Ga2PbO4 (Ama2) / GGA-PBEsol / unit-cell edge length a: 8.554 angstrom / unit cell dimension b: 9.362 angstrom / c-axis lattice parameter: 5.250 angstrom [observed: a = 8.575, b = 9.424, c = 5.22 Å (diffraction, on the paper's own axes)]
Ga3PAs2 (Imm2) / GGA-PBEsol / unit-cell edge length a: 3.952 angstrom / unit cell dimension b: 11.85 angstrom / c-axis lattice parameter: 5.579 angstrom / theoretical density: 4.959 g cm⁻³ / mean nearest-neighbor separation: 2.388 angstrom / shortest nearest-neighbor distance: 2.356 angstrom
TiHf2C3 (Immm) / GGA-PBEsol / unit-cell edge length a: 3.192 angstrom / unit cell dimension b: 4.521 angstrom / c-axis lattice parameter: 9.562 angstrom / theoretical density: 10.61 g cm⁻³ / mean nearest-neighbor separation: 2.235 angstrom / shortest nearest-neighbor distance: 2.217 angstrom
YAgCs2Cl6 (I4/mmm), S_Cl, 1/18 substitution / GGA-PBEsol / unit-cell edge length a: 7.418 angstrom / c-axis lattice parameter: 10.69 angstrom / ⟨dNN⟩ (dopant site, 2-fold coordination): 2.523 angstrom / change in cell volume per atom: -0.334 %
HfSr2O4 (P4_2/ncm) / GGA-PBEsol / unit-cell edge length a: 5.792 angstrom / c-axis lattice parameter: 12.49 angstrom
MgZnSSe (P3m1) / GGA-PBEsol / unit-cell edge length a: 3.967 angstrom / c-axis lattice parameter: 19.78 angstrom
InSc4N5 (R-3m) / GGA-PBEsol / unit-cell edge length a: 3.193 angstrom / c-axis lattice parameter: 38.78 angstrom
CdMg3N2I2 (Cmm2) / GGA-PBEsol / unit-cell edge length a: 7.445 angstrom / unit cell dimension b: 7.616 angstrom / c-axis lattice parameter: 6.216 angstrom / theoretical density: 4.402 g cm⁻³ / mean nearest-neighbor separation: 2.266 angstrom / average bond length from Mg to its 2 closest atoms: 2.048 angstrom
Zn2MgO3 (Cm) / GGA-PBEsol / unit-cell edge length a: 11.77 angstrom / unit cell dimension b: 3.260 angstrom / c-axis lattice parameter: 7.652 angstrom
TaAlO4 (C2/m), N_O (site 1 of 4), 1/24 substitution / GGA-PBEsol / unit-cell edge length a: 12.17 angstrom / unit cell dimension b: 3.801 angstrom / c-axis lattice parameter: 6.444 angstrom / ⟨dNN⟩ (dopant site, 3-fold coordination): 1.994 angstrom / change in cell volume per atom: 0.552 %
Ga3P2Sb (P3m1), Zn_Ga (next to 4 P), 8.33% Zn doping / GGA-PBEsol / unit-cell edge length a: 3.961 angstrom / c-axis lattice parameter: 9.945 angstrom / ⟨dNN⟩ (dopant site, 4-fold coordination): 2.371 angstrom / change in cell volume per atom: -0.999 %
MnP-type PtSi, Ga_Si, 1/16 substitution / GGA-PBEsol / unit-cell edge length a: 5.575 angstrom / unit cell dimension b: 3.608 angstrom / c-axis lattice parameter: 5.938 angstrom / ⟨dNN⟩ (dopant site, 8-fold coordination): 2.649 angstrom / change in cell volume per atom: 0.293 %
Co2LiO4 (P2/m), Fe_Co (site 2 of 2), 25% Fe doping / GGA-PBE / unit-cell edge length a: 4.857 angstrom / unit cell dimension b: 2.830 angstrom / c-axis lattice parameter: 5.184 angstrom / ⟨dNN⟩ (dopant site, 6-fold coordination): 1.880 angstrom / change in cell volume per atom: 0.547 %
WMoTe4 (P-6m2), Bi substituting for Te (next to 3 Mo), 25% Bi / rev-vdW-DF2 / unit-cell edge length a: 3.471 angstrom / c-axis lattice parameter: 14.65 angstrom / ⟨dNN⟩ (dopant site, 3-fold coordination): 2.961 angstrom / change in cell volume per atom: 0.305 %
W2NbTaS8 (P1), Mo_W (site 2 of 2), 1/4 substitution / PBE+D3(BJ) / unit-cell edge length a: 3.232 angstrom / unit cell dimension b: 5.609 angstrom / c-axis lattice parameter: 12.39 angstrom / ⟨dNN⟩ (dopant site, 6-fold coordination): 2.421 angstrom / change in cell volume per atom: -0.062 %
InGaAl2O6 (R3), Si substituting for Al (site 2 of 2), 1 in 8 / GGA-PBEsol / unit-cell edge length a: 5.038 angstrom / c-axis lattice parameter: 13.26 angstrom / ⟨dNN⟩ (dopant site, 6-fold coordination): 1.839 angstrom / change in cell volume per atom: 0.044 %
Ga2InAsSb2 (P3m1) / GGA-PBE / unit-cell edge length a: 4.389 angstrom / c-axis lattice parameter: 10.80 angstrom / theoretical density: 5.276 g cm⁻³ / mean nearest-neighbor separation: 2.632 angstrom / shortest nearest-neighbor distance: 2.496 angstrom
HfMoCO (P3m1) / DFT-LDA / unit-cell edge length a: 2.943 angstrom / c-axis lattice parameter: 5.838 angstrom
Al3Ga3P2As4 (P3m1) / GGA-PBEsol / unit-cell edge length a: 3.946 angstrom / c-axis lattice parameter: 19.51 angstrom
Ti3NbAl2C2 (P3m1), F substituting for C (next to 3 Nb and 3 Ti), 1 in 8 / GGA-PBE / unit-cell edge length a: 3.066 angstrom / c-axis lattice parameter: 13.90 angstrom / ⟨dNN⟩ (dopant site, 6-fold coordination): 2.274 angstrom / change in cell volume per atom: 0.088 %
Ga2In2Se3Te (P3m1) / PBE+D3(BJ) / unit-cell edge length a: 3.966 angstrom / c-axis lattice parameter: 16.61 angstrom
Mo3WTa3 (R3m), Ti_Ta (site 3 of 3), 1-in-12 doping, with -2.25% equibiaxial strain parallel to (0001) / GGA-PBEsol / unit-cell edge length a: 4.400 angstrom / c-axis lattice parameter: 19.88 angstrom / ⟨dNN⟩ (dopant site, 14-fold coordination): 2.917 angstrom / change in cell volume per atom: -0.332 %
Al5BN6 (R3), Fe_Al (site 3 of 3), 1/20 substitution / GGA-PBEsol / unit-cell edge length a: 5.255 angstrom / c-axis lattice parameter: 14.51 angstrom / ⟨dNN⟩ (dopant site, 4-fold coordination): 1.965 angstrom / change in cell volume per atom: 0.307 %
BaCaF2Cl2 (P4mm) / DFT-LDA / unit-cell edge length a: 4.042 angstrom / c-axis lattice parameter: 6.907 angstrom
BaK3Se2Cl (P4/mmm) / GGA-PBEsol / unit-cell edge length a: 6.477 angstrom / c-axis lattice parameter: 6.328 angstrom
Ti8C5 (R-3m) / GGA-PBE / unit-cell edge length a: 6.133 angstrom / c-axis lattice parameter: 14.88 angstrom [observed: a = 6.115, c = 14.9 Å (trigonal ordered)]
Pd4TiTe6Se4 (P3m1) / PBE+D3(BJ) / unit-cell edge length a: 3.871 angstrom / c-axis lattice parameter: 25.96 angstrom
Zn3Hg3Se3Te2S (P31m) / r2SCAN meta-GGA / unit-cell edge length a: 7.340 angstrom / c-axis lattice parameter: 7.005 angstrom
NiPd, (110) surface slab, approximately 9 Å thick, {100} in cubic notation / GGA-PBEsol / unit-cell edge length a: 3.555 angstrom / unit cell dimension b: 3.768 angstrom / mean nearest-neighbor separation: 2.539 angstrom / vertical distance between the top and bottom atoms: 7.614 angstrom
hexagonal TiB2 / r2SCAN meta-GGA / unit-cell edge length a: 3.028 angstrom / c-axis lattice parameter: 3.227 angstrom [observed: a = 3.028 Å (hexagonal)]
BN, O_N in a sheet, 1/16 substitution / r2SCAN meta-GGA / unit-cell edge length a: 2.501 angstrom / vertical distance between the top and bottom atoms: 0.000 angstrom / ⟨dNN⟩ (dopant site, 3-fold coordination): 1.495 angstrom / relative change in area per atom: 0.106 %
GeCrTe3, atomically thin sheet / GGA-PBEsol / unit-cell edge length a: 6.777 angstrom / vertical distance between the top and bottom atoms: 3.400 angstrom